Calculated properties

Co1 Ni5 [P4/mmm, tetragonal], uniaxial [110] strain of +1.6% by GGA-PBEsol → lowest zone-center optical phonon frequency (negative if imaginary) 112.1 cm^-1
arsenopyrite-type RhP2 [P21/c, monoclinic] by GGA-PBEsol → DOS near E_F (about ±0.4 eV) 0.379 states/eV per atom
Mn [Pm-3n, cubic] by r²SCAN → average volume per atom 10.5 Å³/atom [observed: Mn (I-43m): volume = 12.20 Å³/atom (diffraction)]
Ag1 Ru1 Ti4 [P4/mmm, tetragonal] by HSE03 → average volume per atom 16.2 Å³/atom
Al1 As3 Ga1 In1 [P3m1, trigonal], uniaxial [0001] strain of +3% by GFN1-xTB (tight binding) → average volume per atom 24.1 Å³/atom
C2 La1 N1 Sc2 [P-3m1, trigonal] by mBEEF → average volume per atom 14.5 Å³/atom
Ag1 Au1 Ba1 Ca1 [Amm2, orthorhombic] by r²SCAN → formation energy per atom -0.52 eV/atom
PbNb2O6 [C2/m] by MACE-MPA-0 (machine-learned potential) → shear modulus (VRH average) 37.51 GPa, modulus of elasticity (Hill average) 98.94 GPa, Poisson's ratio (Voigt–Reuss–Hill average) 0.319, polycrystalline longitudinal sound velocity 4.933 km s⁻¹, speed of sound (shear waves, polycrystal) 2.543 km s⁻¹, θ_D from elastic constants 339.6 K [observed: PbNb2O6 (Amm2): Young's modulus = 40 GPa (poled ceramic), longitudinal speed of sound = 2.7 km/s (piezoelectric transducer material, density 5.9 g/cm3)]
Ge8 S1 Se3 Te4 [R-3m, rhombohedral] by r²SCAN → formation energy per atom -0.05 eV/atom
Nb1 Sc1 V4 [F-43m, cubic] by r²SCAN → average volume per atom 15.7 Å³/atom
C2 Co1 N2 S2 [C2/m, monoclinic] by r2SCAN+rVV10+SOC → magnetic moment per atom 0.43 μ_B/atom
N1 Nb2 [R-3m, rhombohedral] by HSE06 → formation energy per atom -0.84 eV/atom [observed: N1 Nb2 (hexagonal, P63/mmc): formation enthalpy = -61.1 kcal/mol]